Simulation summary

hcp Ca (P63/mmc) by OFR2 → mean Fermi velocity 3.776 10⁵ m/s, energy relative to the fcc structure 1.82 meV/atom
BaAg2PtAu (I4mm) by r²SCAN → volume 23.2 Å³/atom
Ca2Cu2In (Immm) by HSE → formation energy -0.29 eV/atom
Ti2NbV2Fe (C2/m), -1.5% biaxial strain in the (100) plane by HSE → lowest optical phonon at the zone centre (negative if imaginary) 128.5 cm⁻¹
MgCdZnTe2Se (C2) by r²SCAN+rVV10 → calculated smallest direct gap 1.688 eV
In2Al5P3Sb4 (R3m) by SevenNet-0 (machine-learned potential) (remark: without LO-TO splitting) → highest zone-center phonon 423 cm-1
ordered K0.5Rb0.5HF2 (I422) by GGA-PBEsol → volume 14.4 Å³/atom
Mn2Co3Tl (Cmmm) by BEEF-vdW → density of states within about 0.2 eV of the Fermi level 1.044 states/eV per atom, spin polarisation near the Fermi level -1.90 %, largest spin moment on one atom 3.109 μB
GaAlNP (P3m1), at 3 GPa by MS-B86bl → calculated band gap 0.00 eV
SrLa2Cu (P4mm) by PET-OMat-S (machine-learned potential) → volume 33.1 Å³/atom
half-Heusler TiIrSb, +2.4% uniaxial strain along [110], other dimensions held by DFT-LDA → calculated band gap 0.70 eV [measured: unstrained TiIrSb (F-43m): optical gap 2.4 eV (diffuse reflectance)]
oP10-chromium tetraboride by HSE (remark: doubtful: it includes the strain energy of another functional's geometry) → formation energy -0.13 eV/atom
ZrN2O6F2 (P-3m1) by AK13 (remark: doubtful) → hole mass (harmonic mean over directions) 3.139 m_e
Mg5TeSe4 (Immm) by GGA-PBEsol → calculated band gap 0.89 eV
MoNAs (C2/m) by PET-MAD-S 1.6 (machine-learned potential) → volume 14.2 Å³/atom
PbSn3Se4 (Cmmm) by DFT-LDA → volume 26.2 Å³/atom
MgFe2O3 (Immm) by HSE → largest spin moment on one atom 3.624 μB
PbCd2ZnSe4 (Pm), +1.2% biaxial strain in the (001) plane by r²SCAN → lowest optical phonon at the zone centre (negative if imaginary) 22.49 cm⁻¹
Cr4In (I4/m) by HSE → lowest optical phonon at the zone centre (negative if imaginary) 175.9 cm⁻¹
ordered Mg0.5Zn0.5Se (I-42d) by GGA-PBEsol → hole mass (harmonic mean over directions) 0.350 m_e, shear modulus (Hill average) 20.15 GPa, Young's modulus (Hill average) 53.92 GPa, elastic constant C11 72.58 GPa, elastic constant C12 46.84 GPa
Cs2HOCl (P21/m) by GGA-PBEsol (remark: without LO-TO splitting) → highest zone-center phonon 3648 cm-1
W2Ru (P4/mmm) by HSE → calculated band gap 0.00 eV
CaB2S4 (Cccm) by r²SCAN (remark: without LO-TO splitting) → highest zone-center phonon 800 cm-1
Ag2HgSiSe4 (Pmn21) by r²SCAN+D3(BJ) (remark: doubtful: it includes the strain energy of another functional's geometry) → formation energy -0.30 eV/atom
A15 V3Sb by HSE → volume 14.5 Å³/atom [measured: volume 15.07 Å³/atom (diffraction)]
BeCd2Zn2Te5 (R3m), on the lattice of BeHg2Zn2Te5 by PET-OMat-S (machine-learned potential) (remark: without LO-TO splitting) → highest zone-center phonon 460 cm-1
cubic dicalcium stannide (Fm-3m), +1% uniaxial strain along [001] by PBEsol on HSE06 bands+SOC → electron mobility at 300 K (mean over directions) 137.0 cm²/(V s), electron mobility at 300 K (along the stress) 130.1 cm²/(V s), electron mobility at 300 K (across the stress, on average) 140.5 cm²/(V s), hole mobility at 300 K (mean over directions) 11.60 cm²/(V s), hole mobility at 300 K (along the stress) 8.294 cm²/(V s), hole mobility at 300 K (across the stress, on average) 13.26 cm²/(V s)
Ba2CuS3 (Immm) by MACE-MPA-0 (machine-learned potential) → formation energy -1.41 eV/atom
HgAl2SeTe3 (P1) by r²SCAN → volume 31.3 Å³/atom
SrYAgSe3 (Cmcm) by r²SCAN-L → formation energy -1.65 eV/atom
NaSbSe2 (R-3m) by GGA-PBEsol (remark: without LO-TO splitting) → highest zone-center phonon 190 cm-1
ordered In0.2Ga0.8P (R3m), +2% uniaxial strain along [0001] by GGA-PBEsol → calculated band gap 0.94 eV